DFT results

formula, space group, functional, remark, result, lab value
intermetallic Ba2PtAu, "P2_1/m, #11", r²SCAN, -, dip position in the reflection spectrum 520 nm; reflectance at the local minimum of the reflection spectrum 36 %, -
NdOI, "P4/nmm, #129", r²SCAN+rVV10, 4f levels left out, distance to the convex hull 0.0 meV atom⁻¹; ρ_calc 6.26 g cm⁻³; heat of formation with spin-orbit effects included -2.973 eV atom⁻¹, -
Cs3RbNa2As2, P3m1, r²SCAN+rVV10, -, atomic volume 38 A^3/atom, -
AgBiOSe, "Pca2_1, #29", HSE06, -, calculated band gap 1.4 eV, "AgBiOSe (P4/nmm): band gap 0.96 eV (powder, optical characterization)"
intermetallic HoCo3Ga2, "P6/mmm, #191", r²SCAN, -, bulk modulus 135 GPa, -
Ca2Pd3Cu, R-3m, r²SCAN, -, L* 80; a* coordinate in CIELAB color space -2; b* value 6; CIELAB chroma C* 6, -
hafnium cobalt silicide (Hf3Co4Si4), "Immm, #71", r²SCAN, -, magnetization 0.15 T; spin polarization at the Fermi level -1 %, -
sodium niobium sulfide (NaNbS6), "Cc, #9", r²SCAN shifted to the HSE06 gap, -, "calculated absorption onset energy minus bandgap 0.09 eV; direct absorption onset at α = 10 μm⁻¹ 2.83 eV; linear absorption coefficient (direct transitions, 589 nm) 0.00 per μm; theoretical maximum power conversion efficiency of a 0.5 μm thick solar cell from direct absorption 10.3 %", -
Ba5SiO4Cl6, "C2/c, #15", r²SCAN, -, shear modulus μ 17.8 GPa; modulus of elasticity 45.9 GPa; Poisson ratio 0.29; ρ_calc 4.12 g cm⁻³; K 35.5 GPa; universal anisotropy index (5G_V/GR + KV/KR − 6) 0.38, -
NaTlTcBr6, P-31c, HSE06, -, calculated minimum direct band gap 1.97 eV, -
yttrium zinc telluride (YZnTe2), "Amm2, #38", r²SCAN+rVV10, -, yttrium electric field gradient (Vzz) 4.12 ×10²¹ V/m²; quadrupole asymmetry parameter for yttrium 0.32; zinc electric field gradient (Vzz) -2.80 ×10²¹ V/m²; quadrupole asymmetry parameter for zinc 0.45; unsigned quadrupole coupling constant (QCC) of Zn 8.26 MHz; Zn NQR frequency ν_NQR (highest line) 2.39 MHz, -
yttrium vanadium oxide (YVO3), "P6_3cm, #185", r²SCAN+U shifted to the HSE06 gap, -, long-wavelength refractive index 2.10; electronic contribution to the dielectric constant 4.41; 589 nm refractive index 2.23; static electronic birefringence 0.060; 589 nm birefringence 0.175; direct absorption onset at α = 1 μm⁻¹ 2.35 eV, -